DFT results

Compound & Space group & System & Method & Remark & Result & observed \\
\hline
Ti₃MnO₈ & No. 186 & vanadium-for-titanium substitution, 1 in 6 & PBE & - & theoretical largest energy gap near the Fermi level 1.177 eV; theoretical energy separation between the highest filled and lowest empty states 0.000 eV & - \\
wurtzite GaP & - & sulfur-for-phosphorus substitution (S(P)), 1 in 18 & PBEsol+D3(BJ) & - & theoretical largest energy gap near the Fermi level 1.190 eV; theoretical energy separation between the highest filled and lowest empty states 0.000 eV & GaP (P63mc): band gap 2.19 eV (nanostructure, film, 10 K, photoluminescence excitation) \\
kesterite Cu₂ZnSnS₄ & - & niobium-for-tin substitution (Nb(Sn)), 1 in 4 & PBE & doubtful: the moment doesn't fit the electron count, so bands are partly filled on this k-mesh & theoretical largest energy gap near the Fermi level 0.329 eV; theoretical energy separation between the highest filled and lowest empty states 0.000 eV & - \\
HfTiO4 & I-4m2 & V substituting for Ti, 1 in 5 & PBE & - & theoretical largest energy gap near the Fermi level 1.440 eV; theoretical energy separation between the highest filled and lowest empty states 0.105 eV & HfTiO4 (orthorhombic, Pbcn): optical gap 3.42 eV (film, as deposited, indirect allowed transition, XPS Hf:Ti 0.48:0.52, optical absorption) \\
K₂GeAs₂ & No. 72 & neutral arsenic monovacancy (V(As)), 30-atom cell & r2SCAN+D3(BJ) & - & theoretical largest energy gap near the Fermi level 0.512 eV; theoretical energy separation between the highest filled and lowest empty states 0.512 eV & - \\
ZrS₃ & No. 11 & nitrogen-for-sulfur substitution (N(S)) (site 3 of 3), under +2% of biaxial strain in the (001) plane, 1 in 24 & B3LYP & doubtful & theoretical largest energy gap near the Fermi level 1.987 eV & undoped ZrS3 (ZrSe3 type, P21/m): optical gap 2.2 eV (optical absorption) \\
ordered W₀.₅Mo₀.₅Te₂ & No. 187 & vanadium-for-tungsten substitution, 1 in 4 & rev-vdW-DF2 & - & theoretical largest energy gap near the Fermi level 0.565 eV; theoretical energy separation between the highest filled and lowest empty states 0.000 eV & - \\
NaLiTa₂O₆ & No. 146 & lead-for-sodium substitution (Pb(Na)), 1 in 4 & PBE & - & theoretical largest energy gap near the Fermi level 2.772 eV; theoretical energy separation between the highest filled and lowest empty states 0.000 eV & - \\
stishovite (SiO2) & P42/mnm & - & LDA (VWN) & - & theoretical largest energy gap near the Fermi level 5.518 eV; theoretical energy separation between the highest filled and lowest empty states 5.518 eV & optical gap 8.75 eV (single crystal, 290 K, optical absorption threshold) \\
clausthalite (PbSe) & - & - & r2SCAN & - & theoretical largest energy gap near the Fermi level 0.722 eV; theoretical energy separation between the highest filled and lowest empty states 0.722 eV & band gap 0.26 eV (NaCl type, at L) \\
SbAlSe3 & P3m1 & Ti substituting for Sb, 14.3% Ti & PBE+D3(BJ) & doubtful & theoretical largest energy gap near the Fermi level 0.508 eV & - \\
rosiaite-type SrSb₂O₆ & - & - & PBE & - & theoretical largest energy gap near the Fermi level 2.744 eV; theoretical energy separation between the highest filled and lowest empty states 2.744 eV & band gap 5.0 eV (powder, optical) \\
ordered Mg₀.₅Zn₀.₅O & No. 166 & aluminum-for-zinc substitution (Al(Zn)), 1 in 7 & vdW-DF-cx & - & theoretical largest energy gap near the Fermi level 2.451 eV; theoretical energy separation between the highest filled and lowest empty states 0.000 eV & Mg0.5Zn0.5O (alloy): band gap 4.5 eV (film, metastable solid solution) \\
CdTe & - & - & HSE06 & - & theoretical largest energy gap near the Fermi level 1.619 eV; theoretical energy separation between the highest filled and lowest empty states 1.619 eV & band gap 1.45 eV (bulk) \\
ScAl₃O₆ & No. 8 & - & r2SCAN & - & theoretical largest energy gap near the Fermi level 4.896 eV; theoretical energy separation between the highest filled and lowest empty states 4.896 eV & - \\
H4FeO2Cl2 & C2/m & - & HSE03 & doubtful & theoretical largest energy gap near the Fermi level 3.623 eV & - \\